Within GGA-PBE, tetragonal WO3 (P4/nmm, no. 129) (-1.5% biaxial strain in the (110) plane) (remark: without LO-TO splitting) is found to have a highest phonon wavenumber at q = 0 (without LO–TO splitting) of 1050 cm-1. Within PET-OMat-S (machine-learned potential), hexagonal WC (P-6m2, no. 187) (+0.5% biaxial strain in the (0001) plane) (remark: without LO-TO splitting) is found to have a highest phonon wavenumber at q = 0 (without LO–TO splitting) of 607 cm-1. Within PET-OMat-S (machine-learned potential), ScInAl2N4 (Pm, no. 6) (remark: without LO-TO splitting) is found to have a highest phonon wavenumber at q = 0 (without LO–TO splitting) of 690 cm-1. Within GGA-PBEsol, NbSiC2 (P63mc, no. 186) (remark: without LO-TO splitting) is found to have a highest phonon wavenumber at q = 0 (without LO–TO splitting) of 705 cm-1. TiAs (Fm-3m, no. 225) (-1.5% biaxial strain in the (001) plane) was studied in GGA-PBE (remark: without LO-TO splitting), where its highest phonon wavenumber at q = 0 (without LO–TO splitting) equals 286 cm-1. Within SevenNet-0 (machine-learned potential), LaHgAl3 (I4mm, no. 107) (remark: without LO-TO splitting) is found to have a highest phonon wavenumber at q = 0 (without LO–TO splitting) of 328 cm-1. Within GGA-PBEsol, MgZn3O4 (P3m1, no. 156) (-1% biaxial strain in the (0001) plane) (remark: without LO-TO splitting) is found to have a highest phonon wavenumber at q = 0 (without LO–TO splitting) of 597 cm-1. A freestanding sheet of FeSe (+0.8% biaxial strain in its plane) was studied in GGA-PBE (remark: doubtful; without LO-TO splitting), where its highest phonon wavenumber at q = 0 (without LO–TO splitting) equals 321 cm-1. Within PET-OMat-S (machine-learned potential), Zr3Nb2WN6 (Cmmm, no. 65) (remark: without LO-TO splitting) is found to have a highest phonon wavenumber at q = 0 (without LO–TO splitting) of 538 cm-1. Within PET-OMat-S (machine-learned potential), Fe3Ni3C2 (C2, no. 5) (remark: without LO-TO splitting) is found to have a highest phonon wavenumber at q = 0 (without LO–TO splitting) of 635 cm-1. Within MACE-MPA-0 (machine-learned potential), NiV2 (Fm-3m, no. 225) (remark: without LO-TO splitting) is found to have a highest phonon wavenumber at q = 0 (without LO–TO splitting) of 193 cm-1. NaPd2O3 (R-3m, no. 166) was studied in MACE-MPA-0 (machine-learned potential) (remark: without LO-TO splitting), where its highest phonon wavenumber at q = 0 (without LO–TO splitting) equals 470 cm-1. A freestanding sheet of C (+1.5% uniaxial strain along a shortest lattice vector) was studied in PET-MAD-S 1.6 (machine-learned potential) (remark: without LO-TO splitting), where its highest phonon wavenumber at q = 0 (without LO–TO splitting) equals 1362 cm-1. Ti2NbPt (Fm-3m) was studied in GGA-PBEsol (remark: without LO-TO splitting), where its highest phonon wavenumber at q = 0 (without LO–TO splitting) equals 252 cm-1. HfNb2VO8 (Cmmm, no. 65) was studied in SevenNet-l3i5 (machine-learned potential) (remark: without LO-TO splitting), where its highest phonon wavenumber at q = 0 (without LO–TO splitting) equals 729 cm-1. Within RPBE, Ti2SiGe (C2/m, no. 12) (remark: without LO-TO splitting) is found to have a highest phonon wavenumber at q = 0 (without LO–TO splitting) of 360 cm-1. Within GGA-PBEsol, VN (P63/mmc, no. 194) (+1% biaxial strain in the (0001) plane) (remark: without LO-TO splitting) is found to have a highest phonon wavenumber at q = 0 (without LO–TO splitting) of 714 cm-1. Within PET-OMAD-S (machine-learned potential), hcp Re (P63/mmc) (remark: without LO-TO splitting) is found to have a highest phonon wavenumber at q = 0 (without LO–TO splitting) of 147 cm-1. LuInTe2 (I4/mcm) was studied in SevenNet-0 (machine-learned potential) (remark: without LO-TO splitting), where its highest phonon wavenumber at q = 0 (without LO–TO splitting) equals 150 cm-1. Within r²SCAN, Ga4BiAs2Sb (Pmm2) (remark: without LO-TO splitting) is found to have a highest phonon wavenumber at q = 0 (without LO–TO splitting) of 240 cm-1. rock-salt CsBr (Fm-3m, no. 225) (at 1 GPa) was studied in GGA-PBEsol (remark: without LO-TO splitting), where its highest phonon wavenumber at q = 0 (without LO–TO splitting) equals 85 cm-1. In experiments on CsBr (Pm-3m) at ambient pressure, the highest zone-centre phonon is 76.39 cm⁻¹ (measured phonon dispersion). Within PBE+D3(BJ), PbZnO2 (P4/nmm, no. 129) (+1% biaxial strain in the (001) plane) (remark: without LO-TO splitting) is found to have a highest phonon wavenumber at q = 0 (without LO–TO splitting) of 491 cm-1. Within GGA-PBEsol, Cu2InGaO4 (P-3m1, no. 164) (+0.5% uniaxial strain along [0001]) (remark: without LO-TO splitting) is found to have a highest phonon wavenumber at q = 0 (without LO–TO splitting) of 716 cm-1. GaAlSb2 (Pmc21) was studied in PET-OMAD-S (machine-learned potential) (remark: without LO-TO splitting), where its highest phonon wavenumber at q = 0 (without LO–TO splitting) equals 313 cm-1.